Computed values

Calculations on rhombohedral CsGeBr3 (#160) with PBEsol yield a lattice constant a of 7.738 Å and a lattice constant c of 9.552 Å. In the lab, it shows a = 7.905, c = 9.976 Å (powder X-ray diffraction).

Calculations on InBr (Cmcm) with PBEsol yield a lattice constant a of 4.479 Å, a lattice constant b of 12.09 Å and a lattice constant c of 4.494 Å. When it is measured, a = 4.46, b = 12.39, c = 4.73 Å (diffraction, on the paper's own axes).

Calculations on CdSnO3 (C2/m) with PBE yield a lattice constant a of 12.15 Å, a lattice constant b of 3.301 Å and a lattice constant c of 7.551 Å.

With PBE, we obtain for an aluminum-on-germanium substitution (Al_Ge) (site 3 of 3) in ordered Ge1.5Si1.5N4 (#6) (1 out of 6) a lattice constant a of 7.920 Å, a lattice constant b of 3.025 Å, a lattice constant c of 7.940 Å, a mean distance from the doped site to its 4 nearest neighbours of 1.841 Å and a change in volume per atom of 0.159 %.

Calculations on an indium-on-tin substitution (In_Sn) in SnC (#119) (-1.5% biaxial strain in the (001) plane, 1/16 doping) with PBEsol yield a lattice constant a of 3.502 Å, a lattice constant c of 5.133 Å, a mean distance from the doped site to its 4 nearest neighbours of 2.210 Å and a change in volume per atom of 0.158 %.

With PBE, we obtain for BaZrAl4Ge4 (#10) a lattice constant a of 7.021 Å, a lattice constant b of 4.267 Å, a lattice constant c of 7.395 Å and a β of the conventional cell of 90.63 °.

With PBEsol, we obtain for Zr2CSi (#26) a lattice constant a of 3.391 Å, a lattice constant b of 5.028 Å and a lattice constant c of 6.720 Å.

Calculations on Au substituting for Cu (site 1 of 3) in AgCu5Sn2 (Amm2) (10% Au) with PBEsol yield a lattice constant a of 4.316 Å, a lattice constant b of 5.752 Å, a lattice constant c of 9.743 Å, a mean distance from the doped site to its 12 nearest neighbours of 2.802 Å and a change in volume per atom of 3.335 %.

With PBEsol, we obtain for a cadmium-on-indium substitution (Cd_In) in Y2InN3 (#139) (1 out of 5) a lattice constant a of 3.404 Å, a lattice constant c of 14.33 Å, a mean distance from the doped site to its 6 nearest neighbours of 2.492 Å and a change in volume per atom of 0.303 %.

Calculations on Au substituting for Mg (site 3 of 7) in CdMg7S6Te2 (P3m1) (14.3% Au) with PBEsol yield a lattice constant a of 4.105 Å, a lattice constant c of 27.25 Å, a mean distance from the doped site to its 4 nearest neighbours of 2.611 Å and a change in volume per atom of -1.356 %.

With PBEsol, we obtain for an aluminum-on-silicon substitution (Al_Si) in beta-Si3N4 (1 out of 12) a lattice constant a of 7.672 Å, a lattice constant c of 2.923 Å, a mean distance from the doped site to its 4 nearest neighbours of 1.833 Å and a change in volume per atom of 1.614 %.

With PBE, we obtain for Zr3NbN4 (I4/mmm) a lattice constant a of 4.542 Å and a lattice constant c of 18.29 Å.

With PBE, we obtain for In5Al2As7 (#8) a lattice constant a of 7.420 Å, a lattice constant b of 4.284 Å and a lattice constant c of 24.63 Å.

Calculations on Sr3Zr3Mg2 (#115) with PBE yield a lattice constant a of 5.389 Å and a lattice constant c of 8.536 Å.

Calculations on BaCaGa4O8 (#44) with PBEsol yield a lattice constant a of 8.194 Å, a lattice constant b of 9.158 Å and a lattice constant c of 5.161 Å. In experiments on it, a = 8.254, b = 9.208, c = 5.161 Å (293 K, diffraction, on the paper's own axes).

Calculations on Nb substituting for Ta (site 2 of 2) in ScAlTa2O8 (Imm2) (1 in 6) with PBEsol yield a lattice constant a of 6.593 Å, a lattice constant b of 6.619 Å, a lattice constant c of 6.094 Å, a mean distance from the doped site to its 6 nearest neighbours of 1.991 Å and a change in volume per atom of -0.122 %.

With PBEsol, we obtain for tetragonal PbTiO3 (P4mm) a lattice constant a of 3.876 Å. When it is measured, a = 3.902, c = 4.147 Å (tetragonal).

With PBE, we obtain for In2AlGaSb4 (R3m) a lattice constant a of 4.548 Å and a lattice constant c of 44.57 Å.

Calculations on a tellurium-on-sulfur substitution (Te_S) (next to 3 Cd and 1 Hg) in ordered Hg0.5Cd0.5S (#186) (1 out of 16) with PBEsol yield a lattice constant a of 4.176 Å, a lattice constant c of 13.61 Å, a mean distance from the doped site to its 4 nearest neighbours of 2.743 Å and a change in volume per atom of 2.119 %.

With PBE, we obtain for a (001) thin film of LaBi (~10 Å thick) a lattice constant a of 4.707 Å, a mean distance to the nearest neighbour of 3.277 Å and a height between the outermost atoms of 6.755 Å.

With PBE, we obtain for Pb substituting for In in Sc3In2N5 (C2/m) (1 in 6) a lattice constant a of 10.35 Å, a lattice constant b of 4.609 Å, a lattice constant c of 7.327 Å, a mean distance from the doped site to its 6 nearest neighbours of 2.425 Å and a change in volume per atom of 2.022 %.

Calculations on a cadmium-on-indium substitution (Cd_In) in InGa2PAs2 (#156) (1 out of 4) with r²SCAN yield a lattice constant a of 4.025 Å, a lattice constant c of 10.09 Å, a mean distance from the doped site to its 4 nearest neighbours of 2.564 Å and a change in volume per atom of -0.707 %.

Calculations on Ta2O5 (#65) with PBEsol yield a lattice constant a of 3.829 Å, a lattice constant b of 12.98 Å, a lattice constant c of 3.850 Å, a density of 7.670 g/cm³, a mean distance to the nearest neighbour of 1.928 Å and a shortest distance between two atoms of 1.895 Å. Measurements on Ta2O5 (β (orthorhombic)) find a density of 8.18 g/cm³ (296 K).

With PBEsol, we obtain for Pd substituting for Cu in Cu2Ga2S3Se (C2) (25% Pd) a lattice constant a of 12.03 Å, a lattice constant b of 5.389 Å, a lattice constant c of 5.408 Å, a mean distance from the doped site to its 4 nearest neighbours of 2.380 Å and a change in volume per atom of 1.560 %.

With PBE, we obtain for KTaO3 (#123) (at a (001) biaxial strain of -1%) a lattice constant a of 3.988 Å and a lattice constant c of 4.040 Å.

With PBE, we obtain for a tantalum-on-titanium substitution (Ta_Ti) in SrPbTi2O6 (#99) (25% Ta substitution) a lattice constant a of 5.649 Å, a lattice constant c of 3.999 Å and a mean distance from the doped site to its 5 nearest neighbours of 1.995 Å.

Calculations on TaWSe4 (Cm) with PBE+D3(BJ) yield a lattice constant a of 12.66 Å, a lattice constant b of 3.358 Å, a lattice constant c of 5.821 Å, a density of 9.247 g/cm³, a mean distance to the nearest neighbour of 2.551 Å and a β of the conventional cell of 98.90 °. Experiment gives W0.50Ta0.50Se2 (alloy, CdCl2 type, R-3m) a density of 8.999 g/cm³ (powder, X-ray density).

Calculations on ordered Si0.5Ge0.25Sn0.25 (#160) with PBEsol yield a lattice constant a of 4.085 Å, a lattice constant c of 20.06 Å, a density of 4.253 g/cm³, a mean distance to the nearest neighbour of 2.457 Å and a shortest distance between two atoms other than H of 2.406 Å.

Calculations on C15 HfNi2 with PBE yield a lattice constant a of 6.927 Å, a density of 11.82 g/cm³, a mean distance to the nearest neighbour of 2.590 Å and a mean distance from Hf to its 16 nearest neighbours of 2.904 Å. Measurements on it find a = 6.906 Å (diffraction).

Calculations on an indium-on-tin substitution (In_Sn) (site 2 of 2) in CdZnSn2O6 (#146) (1 out of 8) with PBE yield a lattice constant a of 5.489 Å, a lattice constant c of 14.66 Å, a mean distance from the doped site to its 6 nearest neighbours of 2.202 Å and a change in volume per atom of 0.129 %.

Calculations on alpha-cristobalite SiO2 (P43212) with PBE yield a lattice constant a of 5.075 Å, a lattice constant c of 7.075 Å, a density of 2.190 g/cm³, a mean distance to the nearest neighbour of 1.636 Å and a shortest distance between two atoms of 1.636 Å. Experimentally, SiO2 (P43212) has a = 4.971, c = 6.918 Å (tetragonal) and a density of 2.26 g/cm³ (cristobalite, X-ray density, phase in fly ash sintered at 1200 C, X-ray diffraction).

Calculations on GeSiO4 (P21) with PBEsol yield a lattice constant a of 4.975 Å, a lattice constant b of 5.012 Å and a lattice constant c of 7.020 Å.